melilite-type Ba2MgGe2O7 was studied in HSE06 hybrid DFT, where its theoretical bandgap equals 5.52 eV.
Heusler HoCu2In was studied in r2SCAN+rVV10 (remark: 4f levels left out), where its theoretical bandgap equals 0.00 eV.
Within HSE06 hybrid DFT, thortveitite-type Sc2Ge2O7 (C2/m) is found to have a theoretical bandgap of 6.38 eV.
Within G0W0 with spin-orbit coupling, Cs1 Hg1 I3 (Pmma) is found to have a theoretical bandgap of 2.99 eV.
K2SiAs2 (Ibam) was studied in DD-RSH-CAM with spin-orbit coupling, where its theoretical bandgap equals 2.13 eV.
Bi2 Fe1 O6 (C2/c) was studied in HSE06 hybrid DFT, where its theoretical bandgap equals 1.89 eV.
Within G0W0 with spin-orbit coupling, Ba2 Bi1 O6 Ta1 (C2/m) is found to have a theoretical bandgap of 3.27 eV. Experimentally, Ba2 Bi1 O6 Ta1 (R-3) has a band gap of 3.2 eV (film, 40 nm, optical absorption).
Within HSE06 hybrid DFT, gamma-In2Se3 is found to have a theoretical bandgap of 1.96 eV. When it is measured, the band gap is 1.81 eV (γ).
Within HSE06 hybrid DFT, In1 S6 Sb3 (R3m) is found to have a theoretical bandgap of 0.98 eV.
Within HSE06 hybrid DFT, Cd3 Hg1 Te4 (I-42m) is found to have a theoretical bandgap of 1.15 eV. Experiment gives Cd0.75Hg0.25Te (alloy, F-43m) an optical gap of 1.15 eV (film, electrodeposited as x = 0.72, annealed at 300 C with Hg loss, optical absorption).
Within r2SCAN0, two-layer pseudowollastonite (CaSiO3) is found to have a theoretical bandgap of 7.70 eV.
Within G0W0 with spin-orbit coupling, Mg1 Te3 Zn2 (Cc) is found to have a theoretical bandgap of 2.74 eV.